Computed values

formula & symmetry & case & method & remark & result & observed \\
\hline
tetragonal strontium titanate & - & - & PET-OMat-S (machine-learned potential) & without LO-TO splitting & highest phonon wavenumber at q = 0 (without LO–TO splitting) 791 cm-1 & SrTiO3 (cubic perovskite, Pm-3m): highest zone-centre phonon 544 cm⁻¹ (single crystal, 300 K, infrared ellipsometry) \\
Ga$_{3}$LuO$_{6}$ & R3 & - & revPBE & - & volume per atom 11 Å³ per atom & - \\
KCaCO$_{3}$F & P-6m2 & (0001)-plane biaxial strain: -1% & DFT (PBE) & - & volume per atom 15 Å³ per atom & unstrained KCaCO3F (P-6m2): volume 14.34 Å³/atom (295 K, diffraction) \\
MoRe$_{3}$ & Pmm2 & - & MACE-MPA-0 (machine-learned potential) & - & enthalpy of formation 0.1 eV per atom & - \\
WMoO4 & Cm & at 3 GPa & PET-OMAD-S+D3(BJ) (machine-learned potential) & - & volume per atom 11 Å³ per atom & - \\
Sc$_{7}$InN$_{8}$ & Cmmm & - & r2SCAN meta-GGA & - & theoretical electronic band gap 0.6 eV & - \\
Pb$_{4}$SSe$_{3}$ & Pmmm & - & HSE06 hybrid DFT & - & theoretical electronic band gap 0.6 eV & - \\
Li$_{4}$MnSb$_{2}$ & I4/mcm & - & DFT (PBE) & - & net magnetization 0.0 Bohr magnetons per atom & - \\